When ThCuAl (space group P6_3/mmc, hexagonal) is calculated with DFT-r2SCAN, the V/N is 21.7 Å^3/atom. We ran DFT-r2SCAN on Hf2TiN3 (space group P-3m1, trigonal) and found that its V/N is 10.9 Å^3/atom. When Hf2TaSe6 (space group P-31m, trigonal) is calculated with r²SCAN+D4, the V/N is 24.4 Å^3/atom. We ran DFT-r2SCAN on Zr5Sn4 (space group P63/mcm) and found that its V/N is 22.4 Å^3/atom. We ran DFT-r2SCAN on ScAg3Hg2 (space group Amm2) and found that its V/N is 19.2 Å^3/atom. We ran DFT-r2SCAN on MgSnF4 (space group Pnna) and found that its V/N is 13.4 Å^3/atom. We ran r²SCAN+rVV10 on Cs3Ag14Cd10 (space group P-3, trigonal) and found that its V/N is 27.5 Å^3/atom. In experiments on FeWO4 (P2/c), the volume is 11.31 Å³/atom (diffraction). When ferberite (iron tungstate) is calculated with r²SCAN+U, the V/N is 11.3 Å^3/atom. We ran r²SCAN+rVV10 on NiFeTh3N5 (space group C2/m, monoclinic) and found that its V/N is 13.6 Å^3/atom. When Ba2InBi2F (space group P212121) is calculated with r²SCAN+rVV10, the V/N is 33.3 Å^3/atom. We ran DFT-r2SCAN on TiTaC (space group I4_1md, tetragonal) and found that its V/N is 13.8 Å^3/atom. When calcium peroxide (CaO2) (space group C2/c, monoclinic) is calculated with DFT-r2SCAN, the V/N is 12.3 Å^3/atom.